compound; space group; system; method; remark; volume [A^3/atom]; measured
MgLa3N; Pmmm, orthorhombic; (010) plane strained biaxially by -2%; DFT (PBEsol); -; 26.1; -
V2Cu; Fmmm, orthorhombic; (001) plane strained biaxially by +0.8%; r2SCAN meta-GGA; -; 12.8; -
MnFe4Al3; P4/mmm, tetragonal; [001] axis strained uniaxially by -1%; r2SCAN meta-GGA; doubtful: it relaxed to a cell whose proportions differ from the given one's by over 8%; 12.7; -
KSnSb; P63mc; -; PET-MAD-S 1.6 (machine-learned potential); -; 36.5; volume 35.89 Å³/atom (diffraction)
InNi4; Immm, orthorhombic; opposite spins on successive (010) layers; DFT (PBEsol); -; 12.1; -
AgCuHgSnSe4; C2; -; DFT-LDA; -; 25.5; -
BaLaO6I; P312, trigonal; -; DFT (PBEsol); -; 17.5; -
TiNi3SiGe; P-6m2, hexagonal; under 2 GPa pressure; DFT (PBEsol); -; 12.1; -
IrBiTe; Pmn21, orthorhombic; -; DFT (PBEsol); -; 24.1; -
Cd5Sn3; P4/mmm, tetragonal; -; HSE06 hybrid DFT; -; 24.5; -
Sr2Zn7Al; P-4m2, tetragonal; -; SevenNet-0 (machine-learned potential); -; 20.8; -
gamma-indium monoselenide; -; [1-100] axis strained uniaxially by +1%; rev-vdW-DF2; -; 30.0; -
CuIr7; Fm-3m; -2% biaxial strain in the (001) plane; DFT (PBEsol); -; 13.6; -
C14H24Sn2; C2/m, monoclinic; -; r²SCAN+D3(BJ); -; 10.6; -
ordered Ti0.75Zr0.25Ru; C2/m, monoclinic; -; MACE-MPA-0 (machine-learned potential); -; 15.4; -
MoNi2Ga; P4/mmm, tetragonal; -; r2SCAN meta-GGA; -; 12.4; -